First-principles data

Q: What does PBEsol give for Cu2 P2 Zr1 in P3̄m1, trigonal?
A: The cell parameter a is 3.772 Å, the unit-cell parameter c is 6.083 Å, the crystallographic density Dx is 6.208 g/cc, the average distance from each atom to its closest neighbor is 2.349 Å, the shortest bond length from Cu to its first coordination sphere is 2.270 Å and the longest Cu–neighbour distance in the first coordination sphere is 2.368 Å.

In the lab, Bi2Se3 (R-3m) shows a = 4.14, c = 28.6 Å (Sb2Te3 type) and a density of 7.51 g/cm³ (tetradymite).
Q: What does PBE+D3(BJ) give for rhombohedral Bi₂Se₃?
A: The cell parameter a is 4.145 Å, the unit-cell parameter c is 28.43 Å, the crystallographic density Dx is 7.710 g/cc and the average distance from each atom to its closest neighbor is 2.905 Å.

Q: What does PBE give for Cu1 Li1 S8 Ti4 in F4̄3m, cubic (under uniaxial strain of -2% in the [111] direction)?
A: The cell parameter a is 10.05 Å, the crystallographic density Dx is 3.389 g/cc, the average distance from each atom to its closest neighbor is 2.328 Å, the shortest bond length from Cu to its first coordination sphere is 2.256 Å, the longest Cu–neighbour distance in the first coordination sphere is 2.266 Å and the average strain perpendicular to the loading direction is 0.626 %.

Experiment gives LuMn6Sn6 (P6/mmm) a = 5.507, c = 8.994 Å.
Task: estimate the PBE result for kagome LuMn6Sn6 in P6/mmm (spins ferromagnetic).
Answer: cell parameter a 5.434 Å, unit-cell parameter c 8.967 Å, crystallographic density Dx 8.812 g/cc and average distance from each atom to its closest neighbor 2.759 Å